{"compound": "InGa2As3", "space_group": "Imm2", "system": "+1% biaxial strain in the (010) plane, other dimensions held", "method": "GFN1-xTB (tight binding)", "elastic strain energy [meV per atom]": 2.076, "mean in-plane normal stress in the tension-positive convention [GPa]": 1.334}
{"compound": "GaAl7CaBa", "space_group": "P2, no. 3", "system": "-2% biaxial strain in the (010) plane", "method": "DFT-PBE", "remark": "doubtful", "D(E) averaged from about 0.2 eV below to about 0.2 eV above EF [states/eV per atom]": 0.233}
{"compound": "wurtzite MgO", "system": "+2.4% uniaxial strain along [0001]", "experiment": "unstrained MgO (rock-salt, Fm-3m): band gap 7.8 eV (approximate)", "method": "GW (G0W0 from PBE)", "calculated lowest direct band-gap energy E_dir [eV]": 5.731}
{"compound": "NiTi", "space_group": "Pmma, no. 51", "system": "at 9 GPa", "experiment": "NiTi (P21/m) at ambient pressure: volume 13.70 Å³/atom (diffraction)", "method": "TPSS", "average volume per atom [Å³/atom]": 12}
{"compound": "GeWO5", "space_group": "I4mm", "system": "at 1.5 GPa", "method": "revPBE", "calculated energy gap [eV]": 2.0}
{"compound": "SnGeS4", "system": "free-standing 2D crystal", "method": "WC", "CBM depth below vacuum [eV]": 5.9}
{"compound": "hexagonal Na3Sb", "space_group": "P63/mmc, no. 194", "system": "at 2 GPa", "experiment": "Na3Sb (Na3As type, P63/mmc) at ambient pressure: density 2.67 g/cm³; Na3Sb (P63/mmc) at ambient pressure: a = 5.366 Å", "method": "DFT-r2SCAN", "unit-cell parameter a [Å]": 5.188, "unit-cell parameter c [Å]": 9.194, "theoretical density [g/cm3]": 2.955, "average nearest-neighbor distance [Å]": 3.022, "smallest first-neighbour distance of sodium [Å]": 2.995, "longest Na–X distance (X = first-shell neighbor) [Å]": 3.372}
{"compound": "C5Si", "space_group": "P3m1, no. 156", "system": "+1.5% biaxial strain in the (0001) plane", "method": "non-SCC DFTB+LJ (tight binding)", "hole effective mass (harmonic mean over directions) [m_e]": 0.503, "elastic strain energy [meV per atom]": 5.946, "mean in-plane normal stress in the tension-positive convention [GPa]": 7.950}